First-principles data

NiSiTi [P4/nmm, tetragonal] by MACE-MPA-0 (machine-learned potential) (remark: without LO-TO splitting) -> top optical phonon 375 cm⁻¹
rhombohedral LiNbO₃ [R3c, rhombohedral], (112̄0) face, 7.7 Å film by GGA-PBE -> ionization potential 7.15 eV
ordered Ge₀.₂₅Si₀.₇₅ [Pmm2, orthorhombic], indium on the silicon site (site 2 of 3), under +1% of biaxial strain in the (100) plane ({110} on the underlying cubic axes), 1 in 24 by LDA (remark: doubtful: it includes the strain energy of another functional's geometry) -> substitution energy 0.98 eV
BiITe [P6₃mc, hexagonal], atomically thin sheet, 2 layers by PET-OMat-S+D3(BJ) (machine-learned potential) -> cleavage energy 0.29 J/m²
B₃InP₂Sb₂ [Pm, monoclinic], selenium on the antimony site (3-fold site), 25% Se by r2SCAN+rVV10 -> density of states within about 0.4 eV of the Fermi level 0.224 states/eV per atom
Ni₂O₄Si [Fd3̄m, cubic] by GGA-PBE -> largest spin moment on one atom 1.576 μB [measured: Ni2O4Si (Pnma): ordered moment 2.03 μB (for Ni, 2 K, neutron powder diffraction)]
BP [P6₃/mmc, hexagonal], atomically thin sheet, 3 layers by r²SCAN -> ionization potential 5.33 eV
NbWTe4 [P-6m2], neutral Te-on-Nb antisite, 24-atom cell by rev-vdW-DF2 -> mean outward shift of the defect site's first shell of neighbours 0.274 Å, largest shift of a host atom 0.613 Å
A15 CoV₃, iron on the cobalt site, 1 in 8 by PET-OMat-S (machine-learned potential) -> substitution energy 0.00 eV
ordered Si₀.₅Ge₀.₅ [R3̄m, rhombohedral], (112̄0) face, 3.9 Å film, hydrogen-capped by GGA-PBEsol -> computed band gap 2.05 eV [measured: Si0.5Ge0.5 (alloy, amorphous): optical gap 1.45 eV (film, hydrogenated a-Si,Ge:H, about 50 at.% Ge, glow discharge, Tauc plot)]
CoO₂Pt [R3̄m, rhombohedral], (112̄0) face, 4.2 Å film by GGA-PBEsol -> density of states within about 0.2 eV of the Fermi level 0.905 states/eV per atom
CuS₃Sc₃Se₂ [P6̄2m, hexagonal] by MACE-MPA-0 (machine-learned potential) -> shear modulus (Hill average) 8.37 GPa, Young's modulus (Hill average) 23.57 GPa, elastic constant C11 67.96 GPa, elastic constant C12 49.95 GPa, elastic constant C13 31.26 GPa, elastic constant C33 46.57 GPa
HfO₄Si [Cmmm, orthorhombic], chlorine on the oxygen site (next to 2 Si), 25% Cl by GGA-PBE -> computed gap between filled and empty levels 0.000 eV
Li₂NaO₆Rh₃ [C2/m, monoclinic] by GGA-PBEsol (remark: doubtful) -> mean electron mass 2.05 electron masses
AsLiMn [P4/nmm, tetragonal], neutral lithium on the manganese site, 24-atom cell by GGA-PBEsol -> mean outward shift of the defect site's first shell of neighbours 0.056 Å, largest shift of a host atom 0.061 Å
Hf2ZrS4Te2, neutral Hf vacancy in a sheet, 36-atom cell, from the pure elements by r²SCAN -> defect formation energy 6.63 eV